Calculated properties

At the MACE-MPA-0 (machine-learned potential) level, MnCu8 (I4/mmm) (remark: not the ground state) shows a V/N of 12 Å³ per atom.
At the PBEsol level, Si2N2O (Cmc21) (-4.5% biaxial strain in the (010) plane) shows a V/N of 11 Å³ per atom. As measured, unstrained Si2N2O (Cmc21) has a volume of 11.82 Å³/atom (diffraction).